CsZn2BO3Cl2 [R32] | DFT (r2SCAN) | total (electronic + ionic) dielectric constant 4.8
NaCuC₂ [P4/mmm], +0.5% uniaxial strain along [100] | DFT (r2SCAN) (remark: doubtful) | total (electronic + ionic) dielectric constant 6.5
ZnTe [F4̄3m], +0.8% uniaxial strain along [111] | DFT (PBEsol) (remark: doubtful) | total (electronic + ionic) dielectric constant 11.6 [observed: unstrained ZnTe (F-43m): static permittivity = 10.1]
wurtzite ZnSe, -1.5% biaxial strain in the (10-10) plane | DFT (PBEsol) | total (electronic + ionic) dielectric constant 9.8 [observed: unstrained ZnSe (F-43m): static permittivity = 9.2 (300 K)]
BaSr₃Mg₂AsP₃ [Cm] | DFT (r2SCAN) | total (electronic + ionic) dielectric constant 14.5
Li₂SrO₂ [P3̄m1] | DFT (PBEsol) | total (electronic + ionic) dielectric constant 12.0
BeZnGe₂N₄ [I4̄], at 3 GPa | DFT (r2SCAN) | total (electronic + ionic) dielectric constant 9.5
La₂NbAsO₈ [I4̄m2], -1% biaxial strain in the (100) plane | DFT (r2SCAN) | total (electronic + ionic) dielectric constant 10.8
Rb₂PdF₂Cl₂ [Pmm2] | DFT (r2SCAN) | total (electronic + ionic) dielectric constant 4.8
Ag3TlTiS4 [P-43m] | DFT (r2SCAN) | total (electronic + ionic) dielectric constant 8.9
Y₂SSe₂ [Immm] | DFT (PBEsol) | total (electronic + ionic) dielectric constant 17.1
Al₅P₃As₂ [R3m] | DFT (PBEsol) | total (electronic + ionic) dielectric constant 10.9
Ba₂MgS₂Cl₂ [I4/mmm] | DFT (r2SCAN) | total (electronic + ionic) dielectric constant 18.1
LiAgAlGaS₄ [I4̄] | DFT (PBEsol) | total (electronic + ionic) dielectric constant 8.2
BaSiF₆ [Fm3̄m], +4.5% biaxial strain in the (001) plane | DFT (PBEsol) | total (electronic + ionic) dielectric constant 7.5
Li2PtO3 [C2/m], +2.25% uniaxial strain along [100], other dimensions held | DFT (PBEsol) | total (electronic + ionic) dielectric constant 24.7
ZrTi2O6 [Cm], at 5 GPa | DFT (PBEsol) | total (electronic + ionic) dielectric constant 32.0
hexagonal Y₂O₃ [P3̄m1] | DFT (r2SCAN) | total (electronic + ionic) dielectric constant 18.8 [observed: Y2O3 (Ia-3): static permittivity = 15 (gate dielectric)]
KAsF₄ [C2] | DFT (r2SCAN) | total (electronic + ionic) dielectric constant 6.2
zircon-type HfSiO₄ | DFT (r2SCAN) | total (electronic + ionic) dielectric constant 11.6 [observed: static permittivity = 9.71 (powder, LCR meter at 1 MHz)]
LiScPtSn [F4̄3m] | DFT (PBEsol) | total (electronic + ionic) dielectric constant 24.0
Sr₂WMoO₈ [I4̄] | DFT (PBEsol) | total (electronic + ionic) dielectric constant 9.7
BeInAlTe₂Se₂ [C2] | DFT (r2SCAN) (remark: doubtful) | total (electronic + ionic) dielectric constant 9.9
Ca2SnTe3 [Immm], -1% uniaxial strain along [010] | DFT (PBEsol) (remark: doubtful) | total (electronic + ionic) dielectric constant 35.9